Simulation summary

CsCl-type indium(II) telluride / r²SCAN / average volume per atom 28.8 Å3/atom [observed: InTe (Fm-3m): volume = 29.22 Å³/atom (diffraction)]
tetragonal tin monophosphide / PET-OMAD-S (machine-learned potential) / average volume per atom 21.6 Å3/atom
ZrSiO4 in I41/amd, +1% biaxial strain in the (100) plane / GGA-PBEsol / average volume per atom 11.1 Å3/atom [observed: unstrained ZrSiO4 (I41/amd): volume = 10.88 Å³/atom (diffraction)]
Li2Rh4ScTa in R-3m / GGA-PBE / average volume per atom 14.7 Å3/atom
SbVC2 in R3m / DFT-LDA / average volume per atom 16.0 Å3/atom
MoN6Nb5 in P-6m2 / r²SCAN / average volume per atom 10.7 Å3/atom
LaNaSeTe in R3m / GGA-PBE / average volume per atom 31.9 Å3/atom
BInN2 in P3m1 / vdW-DF-C09 / average volume per atom 10.6 Å3/atom
AlInO6Zn3 in R3m / GGA-PBEsol / average volume per atom 11.9 Å3/atom
Co3NiSi4 in R3 / GFN1-xTB (tight binding) / average volume per atom 11.7 Å3/atom
Be in P63/mmc / rev-vdW-DF2 / average volume per atom 7.9 Å3/atom [observed: volume = 8.11 Å³/atom (diffraction)]
IrKLaO4 in I4mm / SevenNet-l3i5 (machine-learned potential) / average volume per atom 14.3 Å3/atom